olivine-type cadmium orthogermanate (Pnma) by r2SCAN+D4 → lattice parameter a 11.128 Å, unit-cell parameter b 6.578 Å, length of lattice vector c 5.212 Å [measured: a = 11.12, b = 6.57, c = 5.19 Å (diffraction, on the paper's own axes)]
cubic cobalt(II,III) oxide (Fd-3m) by r2SCAN0 → μ_spin(Co) 2.51 Bohr magnetons [measured: ordered moment = 3.02 μB (normal spinel, for Co)]
fcc calcium by PBE0 → K0 17 GPa [measured: bulk modulus = 17.6 GPa]
ceria (CeO2) (Fm-3m) by r²SCAN → cell volume per atom 13.4 A^3/atom [measured: volume = 13.18 Å³/atom (298 K, diffraction)]